Task: estimate the r2SCAN result for Zn3HfTi2N6 (C2/m).
Answer: calculated band gap 1.01 eV

Task: estimate the HSE06 result for SrV2PdO8 (P-3).
Answer: calculated band gap 3.43 eV

Task: estimate the HSE06 result for ordered MgS0.5Se0.25Te0.25 (Cm).
Answer: calculated band gap 1.77 eV

Q: What does SCAN give for V6CuPd (Pm-3)?
A: The calculated band gap is 0.00 eV.

Task: estimate the HSE06 result for tetragonal perovskite lead(II) titanate (biaxial ε_∥ = +2%, (110) plane).
Answer: calculated band gap 3.08 eV

Task: estimate the PBEsol result for Cu2HgTiSe2Te2 (Fmm2).
Answer: calculated band gap 0.00 eV

Q: What does HSE06 give for MoAs (molybdenum monoarsenide) (P63/mmc)?
A: The calculated band gap is 0.00 eV.

Q: What does HSE06 give for CdHg3STe3 (R3m)?
A: The calculated band gap is 0.30 eV.

Q: What does HSE06 give for TiMo5 (P-1)?
A: The calculated band gap is 0.00 eV.

Task: estimate the vdW-DF3-opt1 result for NaBiTi2O6 (BNT) (Imm2) (constrained to the NaBiHf2O6 lattice).
Answer: calculated band gap 2.59 eV
Experimentally, unstrained Na0.5Bi0.5TiO3 (alloy, R3c) has an optical gap of 3.03 eV (ceramic, direct-gap Tauc plot, UV-visible Tauc plot).

Q: What does r2SCAN give for NbMo2 (Cmme)?
A: The calculated band gap is 0.00 eV.

Task: estimate the optB86b-vdW result for TiNb5 (C2/m).
Answer: calculated band gap 0.00 eV

Q: What does PBEsol give for Hf2Ta2CN3 (Cmmm) (on the lattice of Hf2Zr2CN3)?
A: The calculated band gap is 0.00 eV.

Task: estimate the mBJ result for BeCdSe2 (I-42d).
Answer: calculated band gap 2.96 eV

Task: estimate the HSE06 result for GaBP2 (P-4m2) (at 2 GPa).
Answer: calculated band gap 1.07 eV

Q: What does DD-r2SCANH give for Zn4TaPN6 (Cm) (constrained to the Zn4AsPN6 lattice)?
A: The calculated band gap is 4.16 eV.

Task: estimate the HSE06 result for TiMo2Ga (P4/mmm).
Answer: calculated band gap 0.00 eV

Task: estimate the PBEsol result for Sr2MnO2Cl2 (I4/mmm) (ε_[001] = -0.8%, uniaxial).
Answer: calculated band gap 0.00 eV

Task: estimate the r2SCAN result for BaCu2GeS3Se (P1) (biaxial ε_∥ = +2%, (100) plane).
Answer: calculated band gap 1.15 eV

Q: What does PBEsol give for CdHg2S2Se (R3m)?
A: The calculated band gap is 0.00 eV.

Q: What does HSE06 give for Al3GaO4 (C2)?
A: The calculated band gap is 3.19 eV.

Task: estimate the HSE06 result for ordered In0.8Al0.2As (I-4m2).
Answer: calculated band gap 0.77 eV

Task: estimate the HSE06 result for Cu2HgGeSe2Te2 (Fmm2) (remark: doubtful).
Answer: calculated band gap 0.25 eV

Task: estimate the HSE06 result for MgGa2GeN4 (Pm).
Answer: calculated band gap 2.91 eV

Q: What does HSE06 give for Y2S (P63mc)?
A: The calculated band gap is 0.00 eV.

Task: estimate the HSE06 result for ZnAs (zinc monoarsenide) (Pbca) (at 8 gigapascals).
Answer: calculated band gap 1.01 eV
Measurements on ZnAs (Pbca) at ambient pressure find a band gap of 0.9 eV (diffuse reflectance).

Task: estimate the DSH result for thortveitite-type Sc2Ge2O7 (C2/m).
Answer: calculated band gap 7.74 eV

Task: estimate the optB86b-vdW result for Al5As4Sb (R3m).
Answer: calculated band gap 0.63 eV

Task: estimate the HISS result for Hf2Nb2Cu (I4/mmm).
Answer: calculated band gap 0.00 eV

Q: What does HSE06 give for Y3Zn2Ga (P4/mmm)?
A: The calculated band gap is 0.00 eV.

Task: estimate the HISS result for Zr2TiNbGe2 (P-4m2).
Answer: calculated band gap 0.00 eV

Q: What does CAM-B3LYP give for ordered Mg0.25Cd0.25Zn0.5Se0.25S0.75 (Cm)?
A: The calculated band gap is 5.55 eV.